Calculated properties

Q: What does HSE06 give for hexagonal zirconium(IV) carbide [P6/mmm, #191] (remark: without LO-TO splitting)?
A: The highest zone-center phonon is 670 cm⁻¹.

Task: estimate the PBEsol result for monoclinic Zr6C5 [C2/m, #12] (remark: without LO-TO splitting).
Answer: highest zone-center phonon 639 cm⁻¹

Task: estimate the GAM result for orthorhombic MnHgBeTe3 [Imm2, #44] (remark: not the ground state; without LO-TO splitting).
Answer: highest zone-center phonon 405 cm⁻¹

Task: estimate the PET-OMAD-S (machine-learned potential) result for rhombohedral Ga5PBi2Sb2 [R3m, #160] (remark: without LO-TO splitting).
Answer: highest zone-center phonon 331 cm⁻¹

Task: estimate the PBEsol result for orthorhombic Ge7C [Amm2, #38] ((001)-plane biaxial strain: -0.8%) (remark: without LO-TO splitting).
Answer: highest zone-center phonon 530 cm⁻¹

Q: What does PET-OMAD-S (machine-learned potential) give for monoclinic Rb4HCl2Br [P2/m, #10] ([100] axis strained uniaxially by -1%) (remark: without LO-TO splitting)?
A: The highest zone-center phonon is 459 cm⁻¹.

Q: What does MACE-MPA-0 (machine-learned potential) give for cubic Sn6SiO8 [F-43m, #216] (under an applied pressure of 7.5 GPa) (remark: without LO-TO splitting)?
A: The highest zone-center phonon is 843 cm⁻¹.

Q: What does PBEsol give for TiNbRu3Ag [Amm2] (remark: without LO-TO splitting)?
A: The highest zone-center phonon is 267 cm⁻¹.

Experiment gives Sn0.25Pb0.75Te (alloy, Fm-3m) a highest zone-centre phonon of 35.7 cm⁻¹ (film, 300 K, infrared reflectivity).
Q: What does PBEsol give for monoclinic SnPb3Te4 [C2/m, #12] (remark: without LO-TO splitting)?
A: The highest zone-center phonon is 109 cm⁻¹.

Task: estimate the MACE-MPA-0 (machine-learned potential) result for monoclinic aluminum orthoarsenate [P2_1, #4] (remark: without LO-TO splitting).
Answer: highest zone-center phonon 1051 cm⁻¹

Q: What does PBEsol give for tetragonal In4Ag2Ti [P4/mmm, #123] (remark: without LO-TO splitting)?
A: The highest zone-center phonon is 203 cm⁻¹.

Q: What does r2SCAN+rVV10 give for Pb2TeI2 [R-3m] (remark: without LO-TO splitting)?
A: The highest zone-center phonon is 118 cm⁻¹.

Q: What does MACE-MPA-0 (machine-learned potential) give for L10 FeNi (+2.4% [001]/[100] shear strain) (remark: without LO-TO splitting)?
A: The highest zone-center phonon is 253 cm⁻¹.

Q: What does HSE06 give for hexagonal CoRh2Mo3 [P-6m2, #187] (remark: doubtful: the run may have ended in a false, metastable or unconverged electronic or spin state; without LO-TO splitting)?
A: The highest zone-center phonon is 349 cm⁻¹.

Task: estimate the HSE06 result for cubic PdSrF6 [Fm-3m, #225] ((001)-plane biaxial strain: +1%) (remark: without LO-TO splitting).
Answer: highest zone-center phonon 625 cm⁻¹

Q: What does rev-vdW-DF2 give for BaPbI [R-3m] (remark: without LO-TO splitting)?
A: The highest zone-center phonon is 115 cm⁻¹.

Task: estimate the PET-OMAD-S+D3(BJ) (machine-learned potential) result for rhombohedral AsSeCl [R3m, #160] (remark: without LO-TO splitting).
Answer: highest zone-center phonon 287 cm⁻¹

Q: What does HSE06 give for orthorhombic Al2Pt2AgLa [Cccm, #66] (remark: without LO-TO splitting)?
A: The highest zone-center phonon is 373 cm⁻¹.

Q: What does LDA give for D03 GaFe3 (remark: without LO-TO splitting)?
A: The highest zone-center phonon is 286 cm⁻¹.

Q: What does r2SCAN give for cubic ZnBe3Se4 [P-43m, #215] (under an applied pressure of 10 GPa) (remark: without LO-TO splitting)?
A: The highest zone-center phonon is 620 cm⁻¹.

Q: What does rev-vdW-DF2 give for In2BP3 [I-4m2] (remark: without LO-TO splitting)?
A: The highest zone-center phonon is 594 cm⁻¹.

Task: estimate the MACE-MPA-0 (machine-learned potential) result for hexagonal Sr2Ge3Al [P-6m2, #187] (remark: without LO-TO splitting).
Answer: highest zone-center phonon 270 cm⁻¹

Task: estimate the PBEsol result for ZrV2N [P4/nmm] (remark: without LO-TO splitting).
Answer: highest zone-center phonon 548 cm⁻¹

Q: What does LDA give for cubic Zr3LuN4 [Pm-3m, #221] (remark: without LO-TO splitting)?
A: The highest zone-center phonon is 537 cm⁻¹.

Q: What does r2SCAN give for rhombohedral Ag3Fe3O4 [R-3m, #166] (at the lattice parameters of Ag3Au3O4) (remark: without LO-TO splitting)?
A: The highest zone-center phonon is 536 cm⁻¹.

Task: estimate the PBEsol result for cubic GaAlLu6N2 [Fm-3m, #225] (remark: without LO-TO splitting).
Answer: highest zone-center phonon 476 cm⁻¹

Q: What does PBEsol give for MoRu3Ge2 [P4/mmm] (remark: without LO-TO splitting)?
A: The highest zone-center phonon is 264 cm⁻¹.

Task: estimate the PBEsol result for monoclinic SnInCu10 [C2/m, #12] ((010)-plane biaxial strain: -0.8%) (remark: without LO-TO splitting).
Answer: highest zone-center phonon 245 cm⁻¹

Q: What does r2SCAN+D4 give for rhombohedral BiNa2CsBr6 [R3, #146] (remark: without LO-TO splitting)?
A: The highest zone-center phonon is 172 cm⁻¹.

Q: What does r2SCAN give for monoclinic Pt2Mg2Sr2Si3Ge [C2, #5] (remark: without LO-TO splitting)?
A: The highest zone-center phonon is 372 cm⁻¹.

Task: estimate the r2SCAN result for orthorhombic As2Te5 [Fdd2, #43] (remark: doubtful: it relaxed to a cell whose proportions differ from the given one's by over 8%; without LO-TO splitting).
Answer: highest zone-center phonon 224 cm⁻¹

Task: estimate the PBEsol result for orthorhombic scandium monogermanide [Cmcm, #63] ((001)-plane biaxial strain: -0.8%) (remark: without LO-TO splitting).
Answer: highest zone-center phonon 273 cm⁻¹